| formula | symmetry | case | method | average volume per atom [Å3/atom] | experiment |
|---|---|---|---|---|---|
| C6S8 | P-1 | - | r2SCAN+D4 | 19 | C6S8 (P-421c): volume = 19.42 Å³/atom (293 K, diffraction) |
| V4Zn5 | I4/mmm | - | PBE | 14 | volume = 14.22 Å³/atom (diffraction) |
| Ca3Zn4Si2 | C2 | NM calculation | r2SCAN | 20 | - |
| Ti8O | P-3m1 | - | PBE | 16 | - |
| HgBr2 | P-3m1 | - | r2SCAN+rVV10 | 29 | HgBr2 (Cmc21): volume = 32.73 Å³/atom (diffraction) |
| TiNF | I41md | - | r2SCAN | 12 | - |
| Li5Zn2P3 | P3m1 | - | LAK | 15 | - |
| La2YbSb4 | P-4m2 | - | r2SCAN | 33 | - |